## hexagonal Li$_{2}$O$_{2}$ [P6$_{3}$/mmc]
r²SCAN results
density of states effective mass for electrons: 1.4 m_0
N$_{c}$ at room temperature: 4e+19 per cm³
gap to the next-higher conduction band: 2.23 eV
effective mass of a hole (m*$_{h}$): 3.8 m_0
m*$_{DOS}$,h: 10 m_0
effective density of states in the valence band at room temperature: 8.2e+20 per cm³

## (NH4)2PdCl6 [Fm-3m]
r2SCAN+rVV10 results
mean atomic volume: 13 Å³/atom

## Zr10AlSnSb4 [I422]
r²SCAN results
theoretical band gap E$_{g}$: 0.0 eV

## monoclinic Ni$_{4}$GaAl [C2/m]
r²SCAN results
principal component of the electric field gradient at the gallium site: 3.76 ×10²¹ V/m²
asymmetry parameter of the electric field gradient at Ga: 0.13
Ga NQCC (absolute value): 15.6 MHz
highest nuclear quadrupole resonance frequency of gallium: 7.80 MHz
principal component of the electric field gradient at the aluminum site: 0.61 ×10²¹ V/m²
asymmetry parameter of the electric field gradient at Al: 0.26

## orthorhombic PtBi$_{2}$ [Pnnm]
r2SCAN+rVV10 results
theoretical band gap including spin-orbit coupling: 0.00 eV
experiment: PtBi2 (Pa-3): band gap = 0 eV (a metal, no gap)

## tetragonal PuOSe [P4/nmm]
HSE results
theoretical band gap E$_{g}$: 0.4 eV

## cubic Ba$_{2}$CrAmO$_{6}$ [Fm$\bar{3}$m]
r2SCAN+U results
density of states effective mass for electrons: 6.8 m_0
N$_{c}$ at room temperature: 4.4e+20 per cm³
energy of the next same-spin conduction band above the lowest conduction band: 0.06 eV
ΔE from CBM to opposite-spin CBM: 1.55 eV
effective mass of a hole (m*$_{h}$): 2.6 m_0
m*$_{DOS}$,h: 7.2 m_0

## Ca2ScPaS6 [P2_1/c]
r²SCAN results
principal component of the electric field gradient at the calcium site: -1.90 ×10²¹ V/m²
asymmetry parameter of the electric field gradient at Ca: 0.74
Ca NQCC (absolute value): 1.88 MHz
highest nuclear quadrupole resonance frequency of calcium: 0.378 MHz
principal component of the electric field gradient at the scandium site: -0.97 ×10²¹ V/m²
asymmetry parameter of the electric field gradient at Sc: 0.56

## hexagonal La$_{4}$Pt$_{3}$Te [P6$_{3}$/mmc]
r²SCAN results
bulk modulus B$_{0}$: 71 GPa

## tetragonal La$_{3}$Sc [I4/mmm]
r²SCAN results
mean atomic volume: 33 Å³/atom

## Ca4CdO5 [I4/m]
r²SCAN results
average net Bader charge per Ca atom: 1.53 e
average net Bader charge per Cd atom: 1.16 e
average net Bader charge per O atom: -1.46 e

## tetragonal LaCoPdAs$_{2}$ [P4/nmm]
r²SCAN results
real permittivity ε′ at 633 nm: 1.7
absorptive part ε$_{2}$ of the complex permittivity for 633 nm light: 11

## orthorhombic Pd$_{2}$Te [Pnma]
r²SCAN results
principal component of the electric field gradient at the tellurium site: -3.81 ×10²¹ V/m²
asymmetry parameter of the electric field gradient at Te: 0.78

## HfGa2Al6 [C2/m]
r²SCAN results
first-neighbor distance r(Ga–Al): 2.71 Å
nearest-neighbour Al–Al distance: 2.72 Å
first-neighbor distance r(Hf–Ga): 2.84 Å

## MgPd2In2 [P-3m1]
r²SCAN results
unscreened free-carrier plasma energy ħω_p: 6.58 eV
minimum unscreened plasma energy over polarizations: 6.53 eV
lowest plasmon frequency: 12.18 eV
negative of the ratio of the real to the imaginary part of the permittivity at 633 nm: 0.29
percentage of solar radiation absorbed by an opaque slab: 35 %
VLT (10 nm film): 42 %

## orthorhombic LaYAgAu [Amm2]
r²SCAN results
absorption cross section per unit volume of a small sphere in water from 400 to 700 nm: 30 μm²/μm³
absorption cross section per unit volume of a small sphere in water from 700 to 1350 nm: 5.5 μm²/μm³